First-principles data

compound & symmetry & case & functional & remark & result & expt. \\
\hline
Ti3S2Se2Te2 & C2/m & - & r2SCAN+rVV10 & - & average DOS within approximately ±0.2 eV of the Fermi level 0.274 states/eV per atom & - \\
HfTaCN & R3m, #160 & - & PET-MAD-S 1.6 (machine-learned potential) & - & E_f -1.3 eV/atom & - \\
ZnGeO2 & Cmc21 & - & rev-vdW-DF2 & - & mass density 5.926 g cm⁻³; mean nearest-neighbor separation 1.910 Å; a 4.300 Å; unit cell dimension b 4.757 Å; unit-cell edge length c 9.316 Å; mean Zn-site bond distance (CN = 4) 2.143 Å & - \\
ZrVN2 & P-6m2, #187 & - & PET-OMat-S (machine-learned potential) & - & E_f -1.3 eV/atom & - \\
BiGe2SbS5 & - & 2D slab, on the lattice of InGe2SbS5 & HSE06@PBE & doubtful & electron affinity χ 4.5 eV & - \\
CuIn & P3m1, #156 & on the lattice of AgIn & DFT-PBEsol & - & average DOS within approximately ±0.2 eV of the Fermi level 0.394 states/eV per atom; mean Fermi velocity ⟨vF⟩ 9.366 10⁵ m/s & - \\
BaFe2HfO6 & R-3c, #167 & - & PBE+U & - & E_f -2.7 eV/atom & - \\
LaB6 & Pm-3m & - & MACE-MPA-0 (machine-learned potential) & - & mean atomic volume 10 A^3/atom & volume = 10.26 Å³/atom (diffraction) \\
BiSbS3 & - & 2D slab & rSCAN & doubtful: it includes the strain energy of another functional's geometry & E_f -0.3 eV/atom & - \\
YInGa4N6 & Cm, #8 & - & PET-MAD-S 1.6+D3(BJ) (machine-learned potential) & - & mean atomic volume 13 A^3/atom & - \\
LaIn2 & Imma, #74 & - & PW91 & - & average DOS within approximately ±0.2 eV of the Fermi level 0.771 states/eV per atom & - \\
TaSiC2 & P63mc & - & PET-OMat-S (machine-learned potential) & - & arithmetic mean of the Voigt and Reuss shear moduli 88.55 GPa; E_VRH 230.2 GPa; elastic stiffness c11 343.4 GPa; elastic stiffness c12 109.9 GPa; elastic stiffness c13 113.3 GPa; elastic stiffness c33 367.4 GPa & - \\
ordered Ta0.5Nb0.5As0.25P0.75 & Pmm2, #25 & +2.4% uniaxial strain along [100] & PET-OMat-S (machine-learned potential) & - & mean atomic volume 17 A^3/atom & - \\
Ba2SrTi3O9 & P4mm, #99 & -1.2% biaxial strain in the (001) plane & PET-OMAD-S (machine-learned potential) & - & mean atomic volume 12 A^3/atom & - \\
Fe2CoPt2 & I4mm, #107 & - & WC & - & average DOS within approximately ±0.2 eV of the Fermi level 0.745 states/eV per atom; spin polarization ratio near the Fermi energy -33.13 %; largest local magnetic moment (spin contribution) 2.807 μB & - \\
CoRu & P6_3/mmc, #194 & - & BLYP & - & polycrystalline transverse sound velocity 3.226 km s⁻¹; θD^el 455.3 K & - \\
CoV2 & Fm-3m, #225 & - & SevenNet-0 (machine-learned potential) & - & E_f 0.2 eV/atom & - \\
Pt2ZnSn & F-43m & at 16 GPa & DFT-PBE & - & theoretical band gap 0.0 eV & - \\
HfPtGe2 & Pmn2_1, #31 & -1% biaxial strain in the (001) plane & DFT-PBE & - & average DOS within approximately ±0.2 eV of the Fermi level 0.383 states/eV per atom; E_strain 1.954 meV atom⁻¹; avg. in-plane stress (+ = tension) -1.678 GPa & - \\
2H delafossite CuAlO2 & - & +2.4% biaxial strain in the (0001) plane & PBEsol+D3(BJ) & - & wavenumber of the lowest-lying optical phonon at the Brillouin zone centre (negative if imaginary) 70.65 1/cm; average electronic part of the relative permittivity 5.628 & unstrained CuAlO2 (R-3m): electronic permittivity = 5.1 (single crystal, in the basal plane, fit to refractive-index dispersion from interference fringes) \\
VAu4 & I4/m & +2.4% biaxial strain in the (110) plane, other dimensions held & DFT-PBEsol & - & net magnetization 0.4 μ_B/atom & unstrained VAu4 (I4/m): saturation moment per atom = 0.2 μB (approximate, one of several experimental values) \\
Sn2SbAuTe5 & P3m1 & on the lattice of Ge2SbAuTe5 & rev-vdW-DF2 & - & average DOS within approximately ±0.2 eV of the Fermi level 0.550 states/eV per atom & - \\
ordered In0.5Al0.5GaAsBi & Pm, #6 & - & DFT (LDA) & - & E_f -0.1 eV/atom & - \\
cubic SrHfO3 & Pm-3m, #221 & - & PET-MAD-S 1.6+D3(BJ) (machine-learned potential) & - & mean atomic volume 14 A^3/atom & - \\